{"formula": "TiSnPtSe6", "sg": "P3m1, No. 156", "case": "uniaxial [1-100] strain of -1%", "xc": "vdW-DF3-opt1", "calculated bandgap [eV]": 0.00}
{"formula": "nickel tantalate (NiTa2O6)", "sg": "Cmmm, No. 65", "xc": "GGA-PBEsol", "remark": "not the ground state", "V/N [A^3/atom]": 11.2, "expt.": "NiTa2O6 (P42/mnm): volume = 11.33 Å³/atom (diffraction)"}
{"formula": "NiTi", "sg": "P-3, No. 147", "case": "(0001) in-plane biaxial strain of -1%", "xc": "PET-OMAD-S (machine-learned potential)", "V/N [A^3/atom]": 13.0, "expt.": "unstrained NiTi (P-3): volume = 13.66 Å³/atom (diffraction)"}
{"formula": "CuOCl", "sg": "Pna21, No. 33", "xc": "r²SCAN", "remark": "doubtful: the gap is so narrow that the bands may be crossed or inverted", "calculated bandgap [eV]": 0.08}
{"formula": "V3Nb5", "sg": "P4/mmm", "xc": "PET-OMat-S (machine-learned potential)", "remark": "without LO-TO splitting", "highest Γ-point phonon frequency [cm⁻¹]": 234}
{"formula": "MoIr3", "sg": "P63/mmc, No. 194", "case": "uniaxial ε_[1-100] = +3%, ε_⊥ = 0", "xc": "DFT-LDA", "electronic DOS in a window of about ±0.2 eV centered on the Fermi energy [states/eV per atom]": 0.643}
{"formula": "CrGa", "sg": "P4/nmm, No. 129", "xc": "SCAN+rVV10", "V/N [A^3/atom]": 12.7, "expt.": "CrGa (R-3m): volume = 13.78 Å³/atom (diffraction)"}
{"formula": "Ba2SnTe3", "sg": "C2/c", "case": "+1.5% biaxial strain in the (001) plane", "xc": "HSE", "V/N [A^3/atom]": 41.5}